Relaxed structures from a DFT study of Ca on Bi's site in Bi2Te3 (R-3m)

They can include metastable forms and reference structures, such as a clean host or a free molecule. Learned potentials proposed many of the starting structures, and made any amorphous part.

A periodic cell (Bi19CaTe30, charge -1), relaxed in r2SCAN+rVV10:
50
Lattice="-10.9873 3.8061 0 -2.1975 6.3435 -10.4599 -2.1975 -8.8809 -10.4599" pbc="T T T"
Bi -13.192 -0.016 -18.879
Bi -8.8 0.009 -18.858
Te -13.216 2.49 -17.166
Te -11.019 -1.328 -17.148
Te -6.618 -1.3 -17.12
Te -13.177 -2.491 -14.26
Te -8.769 -2.488 -14.272
Te -4.366 -2.478 -14.268
Te -6.562 1.323 -14.29
Te -10.999 1.288 -14.212
Te -13.128 5.109 -14.208
Bi -10.989 -3.782 -12.525
Bi -6.574 -3.784 -12.521
Bi -13.177 0.009 -12.506
Bi -8.789 0.03 -12.543
Bi -4.39 0.018 -12.511
Bi -10.964 3.84 -12.474
Bi -6.593 3.825 -12.511
Bi -13.192 7.638 -12.515
Te -8.79 -5.059 -10.476
Te -4.425 -5.054 -10.467
Te -10.989 -1.256 -10.481
Te -6.586 -1.261 -10.478
Te -8.762 2.527 -10.452
Te -13.17 2.58 -10.456
Te -6.603 6.324 -10.476
Te -10.99 6.352 -10.475
Te -4.396 2.535 -10.449
Ca -4.395 -2.542 -8.513
Bi -2.195 -6.325 -8.399
Bi -8.752 -2.57 -8.399
Bi -11.009 1.222 -8.376
Bi -8.812 5.036 -8.42
Bi -4.401 5.073 -8.41
Bi -6.561 1.233 -8.345
Bi -2.245 1.227 -8.345
Te -6.622 -3.879 -6.721
Te -2.197 -3.875 -6.688
Te -6.622 3.773 -6.659
Te -2.21 3.794 -6.664
Te -8.797 -0.065 -6.639
Te -4.407 -0.027 -6.607
Te -11.017 3.739 -6.639
Te -6.572 -1.209 -3.785
Te -2.192 -1.223 -3.833
Te -8.77 2.587 -3.808
Te -4.374 2.6 -3.824
Bi -6.586 1.296 -2.059
Bi -2.211 1.289 -2.078
Te -0.011 0.001 -0.028

A periodic cell (Bi19CaTe30, charge +1), relaxed in r2SCAN+rVV10:
50
Lattice="-10.9873 3.8061 0 -2.1975 6.3435 -10.4599 -2.1975 -8.8809 -10.4599" pbc="T T T"
Bi -8.71 -0.079 -18.92
Bi -13.178 0.012 -18.858
Te -6.683 -1.479 -17.11
Te -10.957 -1.239 -17.11
Te -13.225 2.533 -17.123
Te -13.142 -2.51 -14.286
Te -4.391 -2.475 -14.288
Te -10.932 1.349 -14.298
Te -13.218 5.149 -14.282
Te -8.802 -2.509 -14.237
Te -6.648 1.194 -14.048
Bi -13.212 0.06 -12.66
Bi -10.94 3.901 -12.58
Bi -10.988 -3.836 -12.503
Bi -6.593 -3.813 -12.51
Bi -8.9 -0.025 -12.47
Bi -4.378 0.016 -12.452
Bi -6.547 3.854 -12.531
Bi -13.186 7.612 -12.502
Te -8.761 -5.07 -10.453
Te -4.364 -5.045 -10.515
Te -6.663 -1.237 -10.495
Te -4.4 2.518 -10.472
Te -13.049 2.597 -10.521
Te -6.601 6.317 -10.453
Te -10.954 6.372 -10.472
Te -8.855 2.548 -10.384
Te -2.226 6.334 -10.431
Te -11.057 -1.317 -10.298
Ca -4.353 -2.311 -8.804
Bi -8.908 -2.438 -8.527
Bi -10.925 1.402 -8.482
Bi -2.345 -6.484 -8.37
Bi -2.209 1.277 -8.359
Bi -4.405 4.966 -8.394
Bi -8.79 5.116 -8.359
Bi -6.543 1.256 -8.313
Te -5.848 -3.993 -6.653
Te -8.823 -0.024 -6.674
Te -4.367 0.003 -6.655
Te -11.011 3.791 -6.631
Te -6.63 3.769 -6.615
Te -2.189 3.789 -6.637
Te -2.997 -4.021 -6.546
Te -6.527 -1.187 -3.844
Te -2.175 -1.247 -3.818
Te -8.776 2.578 -3.798
Te -4.358 2.597 -3.824
Bi -6.584 1.293 -2.052
Bi -2.191 1.328 -2.092

A periodic cell (Bi37CaTe57, charge -1), relaxed in r2SCAN+rVV10:
95
Lattice="-4.3949 10.1496 -10.4599 -15.3822 3.8061 0 -4.3949 12.687 10.4599" pbc="T T T"
Te -4.396 10.143 -10.453
Bi -17.593 12.676 -8.425
Bi -13.19 12.682 -8.434
Bi -8.803 12.694 -8.436
Te -4.399 7.602 -6.727
Te -15.377 11.417 -6.727
Te -10.982 11.421 -6.732
Te -6.598 11.414 -6.732
Te -17.585 15.218 -6.735
Te -13.197 15.204 -6.74
Te -8.787 15.223 -6.717
Te -13.19 17.762 -3.752
Te -10.987 6.356 -3.713
Te -6.59 6.357 -3.713
Te -17.579 10.166 -3.712
Te -13.188 10.168 -3.709
Te -8.788 10.164 -3.718
Te -4.39 10.168 -3.713
Te -15.383 13.973 -3.698
Te -10.987 13.969 -3.72
Te -6.584 13.972 -3.715
Te -17.573 17.768 -3.691
Te -8.776 17.768 -3.716
Bi -13.18 5.081 -2.026
Bi -8.773 5.082 -2.017
Bi -4.383 5.088 -2.016
Bi -15.375 8.887 -2.013
Bi -10.975 8.899 -2.016
Bi -6.573 8.901 -2.01
Bi -17.562 12.7 -2.008
Bi -13.16 12.703 -2.003
Bi -8.776 12.703 -2.02
Bi -19.762 16.507 -2.007
Bi -15.362 16.503 -1.989
Bi -10.982 16.499 -2.018
Bi -6.578 16.498 -2.005
Bi -17.558 20.305 -1.994
Bi -13.179 20.286 -2.025
Bi -8.788 20.302 -2.021
Te -10.99 3.802 0.001
Te -6.595 3.806 0.001
Te -2.199 3.807 0
Te -13.187 7.61 0
Te -8.787 7.611 0.005
Te -4.4 7.614 0.004
Te -15.383 11.428 0.007
Te -10.977 11.416 0.001
Te -6.599 11.418 0.003
Te -17.577 15.227 0.024
Te -13.161 15.221 0.016
Te -8.789 15.23 0.004
Te -19.773 19.029 0.026
Te -15.365 19.041 0.026
Te -10.988 19.029 0.011
Te -21.973 22.836 0.012
Te -17.577 22.83 0.016
Te -13.182 22.832 0.007
Ca -4.406 10.141 1.918
Bi -15.4 6.338 2.026
Bi -10.999 6.333 2.025
Bi -13.189 10.143 2.023
Bi -10.98 13.934 2.031
Bi -13.212 17.732 2.034
Bi -8.808 17.742 2.036
Bi -19.788 21.559 2.045
Bi -15.394 21.556 2.04
Bi -11.008 21.553 2.034
Bi -6.606 6.381 2.08
Bi -8.758 10.113 2.077
Bi -17.584 10.186 2.067
Bi -15.421 13.909 2.082
Bi -6.563 13.927 2.087
Bi -17.634 17.737 2.097
Te -15.373 8.864 3.722
Te -11.002 8.869 3.716
Te -17.566 12.666 3.737
Te -13.159 12.668 3.733
Te -10.984 16.468 3.736
Te -6.598 16.494 3.742
Te -17.574 20.309 3.748
Te -13.187 20.278 3.736
Te -6.61 8.855 3.772
Te -8.779 12.663 3.753
Te -19.779 16.498 3.751
Te -15.385 16.472 3.753
Te -6.59 11.431 6.747
Te -17.58 15.223 6.74
Te -13.18 15.226 6.747
Te -8.793 15.233 6.742
Te -19.783 19.051 6.747
Te -15.36 11.406 6.766
Te -10.987 11.418 6.751
Bi -15.37 13.952 8.441
Bi -10.97 13.967 8.451
Bi -6.588 13.974 8.45

A periodic cell (Bi37CaTe57, charge -1), relaxed in r2SCAN+rVV10:
95
Lattice="-4.3949 10.1496 -10.4599 -15.3822 3.8061 0 -4.3949 12.687 10.4599" pbc="T T T"
Bi -17.587 12.684 -8.412
Bi -13.186 12.692 -8.413
Bi -8.796 12.7 -8.421
Te -4.402 7.61 -6.696
Te -15.384 11.426 -6.69
Te -10.986 11.429 -6.697
Te -6.6 11.423 -6.699
Te -17.588 15.225 -6.698
Te -13.201 15.218 -6.692
Te -8.793 15.234 -6.679
Te -10.98 6.346 -3.751
Te -10.984 13.958 -3.753
Te -8.783 17.755 -3.754
Te -6.589 6.347 -3.747
Te -17.576 10.161 -3.744
Te -13.182 10.158 -3.746
Te -8.783 10.152 -3.749
Te -4.389 10.155 -3.742
Te -15.383 13.961 -3.736
Te -6.577 13.956 -3.745
Te -13.196 17.748 -3.735
Te -17.571 17.756 -3.732
Bi -13.184 5.076 -2.042
Bi -8.781 5.076 -2.029
Bi -4.389 5.083 -2.028
Bi -15.379 8.883 -2.025
Bi -10.98 8.891 -2.031
Bi -6.582 8.891 -2.019
Bi -17.568 12.698 -2.016
Bi -13.168 12.692 -2.017
Bi -8.781 12.694 -2.031
Bi -19.764 16.496 -2.015
Bi -15.367 16.495 -2.011
Bi -10.987 16.484 -2.021
Bi -6.587 16.495 -2.028
Bi -17.568 20.297 -2.013
Bi -13.191 20.283 -2.031
Bi -8.797 20.294 -2.042
Te -10.99 3.803 0.004
Te -6.594 3.801 -0.001
Te -2.198 3.803 0
Te -13.185 7.611 0.003
Te -8.791 7.608 0.007
Te -4.399 7.609 0.005
Te -15.381 11.428 0.013
Te -10.986 11.42 -0.001
Te -6.599 11.42 0.007
Te -17.58 15.225 0.023
Te -13.169 15.224 0.012
Te -8.786 15.23 0.001
Te -19.775 19.031 0.024
Te -15.367 19.033 0.022
Te -10.987 19.03 0.012
Te -21.971 22.836 0.008
Te -17.577 22.833 0.015
Te -13.181 22.839 0.008
Te -8.789 22.83 0.004
Ca -4.398 10.146 1.932
Bi -15.393 6.343 2.041
Bi -10.992 6.341 2.047
Bi -13.178 10.146 2.047
Bi -10.977 13.942 2.045
Bi -13.205 17.742 2.047
Bi -8.798 17.749 2.044
Bi -15.386 21.561 2.05
Bi -10.999 21.561 2.046
Bi -6.6 6.385 2.092
Bi -8.757 10.119 2.09
Bi -17.576 10.189 2.087
Bi -15.412 13.922 2.092
Bi -6.559 13.936 2.095
Bi -17.622 17.745 2.1
Bi -19.783 21.568 2.058
Te -15.375 8.87 3.762
Te -11 8.874 3.768
Te -6.614 8.868 3.766
Te -17.557 12.673 3.77
Te -13.163 12.68 3.769
Te -8.783 12.673 3.783
Te -19.78 16.513 3.772
Te -15.388 16.483 3.787
Te -10.986 16.483 3.766
Te -6.604 16.503 3.773
Te -17.576 20.319 3.777
Te -13.188 20.293 3.77
Te -15.355 11.402 6.723
Te -10.984 11.41 6.717
Te -6.591 11.411 6.709
Te -17.576 15.217 6.702
Te -13.176 15.219 6.711
Te -8.788 15.225 6.712
Te -19.776 19.05 6.718
Bi -15.377 13.948 8.422
Bi -10.977 13.964 8.438
Bi -6.592 13.964 8.432

A periodic cell (Bi19CaTe30, charge -1), relaxed in HSE06:
50
Lattice="-10.9873 3.8061 0 -2.1975 6.3435 -10.4599 -2.1975 -8.8809 -10.4599" pbc="T T T"
Bi -13.194 -0.013 -18.886
Bi -8.803 0.011 -18.864
Te -11.023 -1.319 -17.173
Te -6.614 -1.294 -17.155
Te -13.206 2.495 -17.184
Te -6.568 1.314 -14.254
Te -13.175 -2.493 -14.234
Te -8.775 -2.491 -14.244
Te -4.369 -2.482 -14.233
Te -11.002 1.291 -14.193
Te -13.137 5.102 -14.193
Te -8.767 5.126 -14.225
Bi -10.99 -3.782 -12.515
Bi -6.576 -3.779 -12.508
Bi -13.174 0.008 -12.497
Bi -8.796 0.028 -12.535
Bi -4.389 0.02 -12.5
Bi -10.968 3.846 -12.47
Bi -6.597 3.825 -12.499
Bi -13.192 7.633 -12.503
Te -8.793 -5.061 -10.478
Te -4.426 -5.065 -10.47
Te -10.989 -1.258 -10.484
Te -6.586 -1.258 -10.474
Te -8.767 2.53 -10.459
Te -4.394 2.539 -10.45
Te -13.169 2.577 -10.454
Te -6.602 6.323 -10.479
Te -10.985 6.351 -10.477
Ca -4.395 -2.549 -8.519
Bi -2.186 -6.324 -8.405
Bi -8.753 -2.572 -8.408
Bi -11.006 1.218 -8.386
Bi -6.558 1.237 -8.357
Bi -2.242 1.23 -8.359
Bi -8.809 5.037 -8.43
Bi -4.399 5.072 -8.419
Te -6.648 -3.883 -6.735
Te -2.169 -3.882 -6.707
Te -8.789 -0.061 -6.674
Te -11.013 3.746 -6.674
Te -6.62 3.78 -6.688
Te -2.212 3.798 -6.691
Te -4.401 0.004 -6.644
Te -2.189 -1.232 -3.796
Te -8.775 2.582 -3.776
Te -4.379 2.601 -3.784
Bi -2.211 1.285 -2.074
Bi -6.591 1.291 -2.049
Te -0.012 -0.003 -0.029

A periodic cell (Bi19CaTe30, net moment 1 μB), relaxed in HSE06:
50
Lattice="-10.9873 3.8061 0 -2.1975 6.3435 -10.4599 -2.1975 -8.8809 -10.4599" pbc="T T T"
Bi -13.181 -0.015 -18.879
Bi -8.786 0.006 -18.86
Te -11.011 -1.313 -17.163
Te -13.188 2.493 -17.168
Te -6.598 -1.289 -17.147
Te -8.795 -2.502 -14.25
Te -6.589 1.307 -14.264
Te -13.194 -2.504 -14.245
Te -4.389 -2.488 -14.241
Te -11.012 1.284 -14.215
Te -13.16 5.099 -14.206
Te -8.791 5.125 -14.227
Bi -11.012 -3.786 -12.516
Bi -6.593 -3.788 -12.513
Bi -13.187 0.001 -12.515
Bi -8.808 0.015 -12.547
Bi -4.407 0.015 -12.51
Bi -10.99 3.839 -12.48
Bi -6.623 3.816 -12.5
Bi -13.216 7.632 -12.507
Te -8.795 -5.059 -10.473
Te -4.42 -5.066 -10.466
Te -10.994 -1.257 -10.484
Te -6.598 -1.248 -10.473
Te -8.779 2.537 -10.458
Te -13.179 2.575 -10.457
Te -10.995 6.344 -10.478
Te -6.61 6.322 -10.479
Te -4.403 2.539 -10.449
Ca -4.391 -2.546 -8.522
Bi -2.167 -6.328 -8.393
Bi -8.74 -2.568 -8.401
Bi -11 1.224 -8.383
Bi -8.801 5.039 -8.42
Bi -4.388 5.072 -8.414
Bi -6.552 1.246 -8.344
Bi -2.236 1.236 -8.347
Te -6.632 -3.879 -6.729
Te -2.158 -3.877 -6.697
Te -8.784 -0.053 -6.666
Te -11.006 3.748 -6.666
Te -6.611 3.788 -6.676
Te -2.202 3.804 -6.684
Te -4.397 0.007 -6.637
Te -2.217 -1.233 -3.798
Te -8.797 2.575 -3.781
Te -4.404 2.593 -3.791
Bi -2.236 1.289 -2.076
Bi -6.614 1.291 -2.045
Te -0.017 -0.004 -0.025

A periodic cell (Bi19CaTe30, charge +1), relaxed in HSE06:
50
Lattice="-10.9873 3.8061 0 -2.1975 6.3435 -10.4599 -2.1975 -8.8809 -10.4599" pbc="T T T"
Bi -8.7 -0.088 -18.926
Bi -13.181 0.006 -18.864
Te -13.244 2.523 -17.158
Te -6.681 -1.451 -17.122
Te -10.951 -1.237 -17.147
Te -13.145 -2.511 -14.262
Te -4.383 -2.484 -14.264
Te -8.799 -2.512 -14.205
Te -10.952 1.336 -14.25
Te -13.205 5.151 -14.224
Te -6.657 1.203 -14.04
Bi -13.223 0.054 -12.655
Bi -10.93 3.903 -12.582
Bi -10.989 -3.838 -12.501
Bi -6.589 -3.815 -12.501
Bi -8.894 -0.019 -12.476
Bi -4.392 0.019 -12.455
Bi -6.547 3.858 -12.531
Bi -13.187 7.623 -12.493
Te -8.761 -5.067 -10.451
Te -4.361 -5.062 -10.518
Te -6.674 -1.235 -10.498
Te -4.402 2.518 -10.473
Te -13.042 2.6 -10.528
Te -6.602 6.319 -10.457
Te -10.954 6.371 -10.477
Te -8.86 2.551 -10.386
Te -2.225 6.334 -10.431
Te -11.054 -1.318 -10.295
Ca -4.356 -2.323 -8.817
Bi -8.943 -2.421 -8.542
Bi -10.891 1.426 -8.505
Bi -2.352 -6.496 -8.381
Bi -2.209 1.274 -8.362
Bi -4.403 4.982 -8.388
Bi -8.783 5.119 -8.363
Bi -6.541 1.255 -8.32
Te -5.81 -4.042 -6.659
Te -8.815 -0.015 -6.701
Te -4.373 0.019 -6.677
Te -11.003 3.798 -6.657
Te -2.19 3.786 -6.66
Te -3.016 -4.066 -6.577
Te -6.629 3.764 -6.643
Te -6.518 -1.172 -3.809
Te -2.185 -1.24 -3.773
Te -8.78 2.583 -3.772
Te -4.356 2.594 -3.797
Bi -2.191 1.336 -2.087
Bi -6.587 1.301 -2.046

A periodic cell (Bi19CaTe30, charge -1), relaxed in DD-RSH-CAM:
50
Lattice="-10.9873 3.8061 0 -2.1975 6.3435 -10.4599 -2.1975 -8.8809 -10.4599" pbc="T T T"
Bi -13.192 -0.016 -18.879
Bi -8.8 0.009 -18.858
Te -13.216 2.49 -17.166
Te -11.019 -1.328 -17.148
Te -6.618 -1.3 -17.12
Te -13.177 -2.491 -14.26
Te -8.769 -2.488 -14.272
Te -4.366 -2.478 -14.268
Te -6.562 1.323 -14.29
Te -10.999 1.288 -14.212
Te -13.128 5.109 -14.208
Bi -10.989 -3.782 -12.525
Bi -6.574 -3.784 -12.521
Bi -13.177 0.009 -12.506
Bi -8.789 0.03 -12.543
Bi -4.39 0.018 -12.511
Bi -10.964 3.84 -12.474
Bi -6.593 3.825 -12.511
Bi -13.192 7.638 -12.515
Te -8.79 -5.059 -10.476
Te -4.425 -5.054 -10.467
Te -10.989 -1.256 -10.481
Te -6.586 -1.261 -10.478
Te -8.762 2.527 -10.452
Te -13.17 2.58 -10.456
Te -6.603 6.324 -10.476
Te -10.99 6.352 -10.475
Te -4.396 2.535 -10.449
Ca -4.395 -2.542 -8.513
Bi -2.195 -6.325 -8.399
Bi -8.752 -2.57 -8.399
Bi -11.009 1.222 -8.376
Bi -8.812 5.036 -8.42
Bi -4.401 5.073 -8.41
Bi -6.561 1.233 -8.345
Bi -2.245 1.227 -8.345
Te -6.622 -3.879 -6.721
Te -2.197 -3.875 -6.688
Te -6.622 3.773 -6.659
Te -2.21 3.794 -6.664
Te -8.797 -0.065 -6.639
Te -4.407 -0.027 -6.607
Te -11.017 3.739 -6.639
Te -6.572 -1.209 -3.785
Te -2.192 -1.223 -3.833
Te -8.77 2.587 -3.808
Te -4.374 2.6 -3.824
Bi -6.586 1.296 -2.059
Bi -2.211 1.289 -2.078
Te -0.011 0.001 -0.028

A periodic cell (Bi19CaTe30, net moment 1 μB), relaxed in DD-RSH-CAM:
50
Lattice="-10.9873 3.8061 0 -2.1975 6.3435 -10.4599 -2.1975 -8.8809 -10.4599" pbc="T T T"
Bi -13.181 -0.016 -18.874
Bi -8.783 0.004 -18.857
Te -13.198 2.487 -17.15
Te -11.008 -1.316 -17.14
Te -6.602 -1.294 -17.115
Te -13.194 -2.501 -14.273
Te -8.785 -2.499 -14.278
Te -4.382 -2.485 -14.271
Te -6.58 1.315 -14.295
Te -11.008 1.282 -14.229
Te -13.154 5.109 -14.223
Te -8.788 5.134 -14.245
Bi -8.802 0.015 -12.556
Bi -11.011 -3.784 -12.527
Bi -6.588 -3.793 -12.526
Bi -13.188 -0.001 -12.522
Bi -4.405 0.013 -12.519
Bi -10.986 3.837 -12.488
Bi -6.616 3.816 -12.51
Bi -13.215 7.636 -12.517
Te -8.793 -5.056 -10.471
Te -4.416 -5.058 -10.464
Te -10.992 -1.256 -10.482
Te -6.601 -1.251 -10.479
Te -8.777 2.534 -10.451
Te -13.179 2.578 -10.46
Te -11 6.343 -10.475
Te -6.612 6.322 -10.475
Te -4.404 2.535 -10.446
Ca -4.392 -2.539 -8.515
Bi -2.175 -6.33 -8.39
Bi -8.743 -2.565 -8.394
Bi -11.007 1.227 -8.372
Bi -8.807 5.04 -8.409
Bi -4.392 5.072 -8.405
Bi -6.555 1.241 -8.333
Bi -2.24 1.233 -8.333
Te -6.612 -3.875 -6.717
Te -2.191 -3.872 -6.675
Te -2.203 3.799 -6.658
Te -8.794 -0.058 -6.634
Te -4.403 -0.026 -6.6
Te -11.013 3.74 -6.631
Te -6.617 3.781 -6.649
Te -2.215 -1.222 -3.834
Te -8.79 2.581 -3.81
Te -4.397 2.59 -3.83
Bi -6.608 1.296 -2.055
Bi -2.233 1.293 -2.082
Te -0.017 0.002 -0.023

A periodic cell (Bi19CaTe30, charge +1), relaxed in DD-RSH-CAM:
50
Lattice="-10.9873 3.8061 0 -2.1975 6.3435 -10.4599 -2.1975 -8.8809 -10.4599" pbc="T T T"
Bi -8.707 -0.085 -18.921
Bi -13.181 0.006 -18.853
Te -6.683 -1.451 -17.101
Te -10.952 -1.24 -17.118
Te -13.237 2.523 -17.13
Te -13.141 -2.507 -14.292
Te -4.383 -2.48 -14.293
Te -10.947 1.343 -14.281
Te -13.207 5.152 -14.253
Te -8.797 -2.507 -14.232
Te -6.65 1.194 -14.048
Bi -13.219 0.053 -12.666
Bi -10.927 3.901 -12.592
Bi -10.988 -3.834 -12.509
Bi -6.588 -3.815 -12.513
Bi -8.902 -0.02 -12.479
Bi -4.383 0.012 -12.459
Bi -6.549 3.856 -12.539
Bi -13.187 7.624 -12.505
Te -8.763 -5.069 -10.453
Te -4.361 -5.053 -10.515
Te -6.673 -1.234 -10.501
Te -4.401 2.519 -10.472
Te -13.04 2.6 -10.53
Te -6.602 6.32 -10.456
Te -10.956 6.369 -10.476
Te -8.859 2.551 -10.383
Te -2.225 6.335 -10.43
Te -11.056 -1.321 -10.293
Ca -4.353 -2.317 -8.811
Bi -8.921 -2.432 -8.524
Bi -10.915 1.409 -8.485
Bi -2.347 -6.49 -8.369
Bi -2.209 1.271 -8.351
Bi -4.406 4.982 -8.379
Bi -8.786 5.116 -8.353
Bi -6.544 1.252 -8.31
Te -5.827 -4.027 -6.657
Te -8.822 -0.022 -6.676
Te -4.373 0.003 -6.651
Te -3.01 -4.052 -6.551
Te -11.006 3.79 -6.63
Te -6.632 3.759 -6.614
Te -2.193 3.784 -6.632
Te -6.518 -1.166 -3.837
Te -2.179 -1.234 -3.806
Te -8.777 2.588 -3.798
Te -4.353 2.596 -3.826
Bi -6.585 1.302 -2.055
Bi -2.188 1.336 -2.098
